{"compound": "Ba₂CdAs₂ (barium cadmium arsenide)", "space_group": "Ibam", "method": "MACE-MPA-0 (machine-learned potential)", "volume per atom [Å³ per atom]": 33.2, "lab value": "Ba2CdAs2 (Cmc21): volume = 32.18 Å³/atom (150 K, diffraction)"}
{"compound": "K₂PdHg₂Cl₈ (potassium palladium mercury chloride)", "space_group": "C2/m", "system": "+3% biaxial strain in the (100) plane", "method": "CHGNet 0.3.0+D3(BJ) (machine-learned potential)", "remark": "doubtful: it relaxed to a cell whose proportions differ from the given one's by over 8%", "volume per atom [Å³ per atom]": 27.1}
{"compound": "intermetallic Mg₄Ta₂Pd₃Pt₃", "space_group": "P4/mmm", "method": "r2SCAN", "volume per atom [Å³ per atom]": 15.7}
{"compound": "BeMg₂SeTe₂", "space_group": "Imm2", "method": "r2SCAN", "volume per atom [Å³ per atom]": 27.3}
{"compound": "Ge₂H₄O₂SSe", "space_group": "Pc", "method": "HSE06+D3", "volume per atom [Å³ per atom]": 15.0}
{"compound": "Ba4Zr3O10", "space_group": "I4/mmm", "system": "at 8 GPa", "method": "r2SCAN", "volume per atom [Å³ per atom]": 15.0}
{"compound": "Rh2RuAl4", "space_group": "R3m", "system": "+1% biaxial strain in the (0001) plane", "method": "HISS", "volume per atom [Å³ per atom]": 14.5}
{"compound": "Sc₂InGaN₄ (scandium indium gallium nitride)", "space_group": "Pm", "method": "HSE06", "volume per atom [Å³ per atom]": 13.9}
{"compound": "Sc₂InGaO₆ (scandium indium gallium oxide)", "space_group": "R3", "system": "R3 order with 33% unlike pairs", "method": "r2SCAN", "volume per atom [Å³ per atom]": 12.3}
{"compound": "ZnPo", "space_group": "P6₃mc", "method": "HSE06", "volume per atom [Å³ per atom]": 32.0, "lab value": "ZnPo (F-43m): volume = 31.39 Å³/atom (diffraction)"}
{"compound": "Co2Pt3Ni2", "space_group": "I4mm", "system": "-1.2% uniaxial strain along [110]", "method": "EAM (force field)", "volume per atom [Å³ per atom]": 12.5}
{"compound": "YTaS₄ (yttrium tantalum sulfide)", "space_group": "P2/m", "method": "rVV10", "volume per atom [Å³ per atom]": 23.3}
{"compound": "cubic BaSi₂", "method": "PET-OMAD-S (machine-learned potential)", "volume per atom [Å³ per atom]": 24.8, "lab value": "BaSi2 (P-3m1): volume = 25.20 Å³/atom (diffraction)"}
{"compound": "CaC₂ (calcium carbide)", "space_group": "I4/mmm", "system": "at 4 GPa", "method": "PBEsol+D3(BJ)", "volume per atom [Å³ per atom]": 14.1, "lab value": "CaC2 (P-1) at ambient pressure: volume = 16.32 Å³/atom (diffraction)"}
{"compound": "intermetallic Cr₂Os", "space_group": "Fd3̄m", "method": "PET-OMat-S (machine-learned potential)", "volume per atom [Å³ per atom]": 12.3}
{"compound": "intermetallic Ba₂Mg₄CoPt", "space_group": "Amm2", "system": "Amm2 order with 44% unlike pairs", "method": "MACE-MPA-0 (machine-learned potential)", "volume per atom [Å³ per atom]": 26.9}